Calculated properties

Crystal & Symmetry & Case & Method & Result & observed \\
\hline
CuPdTe$_{3}$ & R3m & - & optB86b-vdW & formation energy -0.2 eV/atom & - \\
Hf$_{2}$AuSb$_{3}$ & P$\bar{4}$m2 & - & isotropic Eliashberg theory in PBEsol & superconducting temperature by isotropic Eliashberg theory 0.9 K & - \\
Li$_{2}$MgPd & Fm$\bar{3}$m & - & r2SCAN, for the best-conducting or the mean polarisation & energy of the lowest plasmon for the best-conducting or the mean polarisation 6.60 eV & - \\
Ag2S & Cmcm & - & hybrid DFT (HSE06) & calculated least direct gap 2.11 eV & Ag2S (monoclinic, P21/c): band gap = 1.0 eV \\
rock-salt hafnium nitride & Fm$\bar{3}$m & wavelength: 633, thickness: 10 & r2SCAN, from the optical spectrum & plasma energy of the free electrons 9.33 eV & HfN (Fm-3m): plasma energy = 8.01 eV (film, 295 K, Drude-Lorentz fit to published optical spectra) \\
Li$_{2}$InSn & Fm$\bar{3}$m & - & DFT (r2SCAN) & density 5.25 g/cm³; energy above competing phases 25 meV/atom; cohesive energy 2.54 eV/atom; states at Fermi level 0.23 per eV per atom & - \\
Ag$_{4}$AlO$_{2}$ & R$\bar{3}$m & - & anisotropic Eliashberg theory in PBEsol & superconducting temperature by anisotropic Eliashberg theory 0.0 K & - \\
Sc$_{2}$ZrP$_{2}$H$_{2}$ & R$\bar{3}$m & - & DFT (PBEsol) & logarithmic mean energy of the phonons that couple 26.9 meV; product of λ and the phonons' mean square energy 358 meV² & - \\
ThGaAl & P-6m2 & - & r2SCAN+rVV10 & density 8.09 g/cm³; energy above competing phases -15 meV/atom; cohesive energy 5.02 eV/atom; states at Fermi level 0.17 per eV per atom & - \\
In$_{3}$VSe$_{4}$ & I$\bar{4}$3m & - & PBE, averaged at 300 K & mean hole mass 1.62 mₑ & - \\
CaLa2GeCl4 & R-3m & - & r2SCAN+rVV10 & density 3.78 g/cm³; energy above competing phases 31 meV/atom; cohesive energy 4.78 eV/atom & - \\
RhIrS$_{3}$ & P2/c & - & DFT (r2SCAN) & magnetic moment 0.0 μB/atom & - \\